Crystal	Space group	Case	Theory	Average volume per atom [Å^3/atom]	lab value
hexagonal CuH	No. 186	under biaxial strain of +1.2% in the (0001) plane	SevenNet-l3i5+D3(BJ) (machine-learned potential)	8	unstrained CuH (P63mc): volume 8.36 Å³/atom (diffraction)